Computed values

rSCAN predicts that ordered Sr₀.₅Ca₀.₅ZrO₃ (space group No. 123) has an average electron effective mass of 0.52 m0. PET-MAD-S 1.6 (machine-learned potential) predicts that Zn2SSe (space group P-4m2) has a ΔH_f of -0.94 eV per atom. PBE+U predicts that BaSr₂V₆O₁₈ (space group No. 21) has a largest on-site spin moment of 0.000 μ_B. DFT (PBE) predicts that a nanosheet of ordered MoSe₀.₅Te₁.₅ (remark: doubtful) has an E_vac − E_CBM of 3.95 eV. DFT (PBEsol) predicts that cubic perovskite BaRuO₃ (lattice fixed to that of SrRuO₃) has a net spin moment of 0.20 μ_B/atom. Measurements on unstrained BaRuO3 (3C cubic perovskite, Pm-3m) find a saturation moment per atom of 0.16 μB. DFT (r2SCAN) predicts that Ba₂ZrSnO₆ (space group No. 123) has an average electron effective mass of 0.32 m0. Stillinger-Weber (force field) predicts that ordered Cd₀.₅Hg₀.₅Te (space group No. 115) (under biaxial strain of -1% in the (100) plane) has a cell volume per atom of 33.5 Å³ per atom. DFT (PBEsol) predicts that ordered Na₀.₅Li₀.₅FeF₃ (space group No. 38) (under uniaxial strain of +1% in the [100] direction, other dimensions fixed) has an average nearest-neighbour interatomic distance of 2.076 Å, a minimum distance from F to its nearest neighbors of 2.031 Å and a longest F–X distance (X = first-shell neighbor) of 2.267 Å.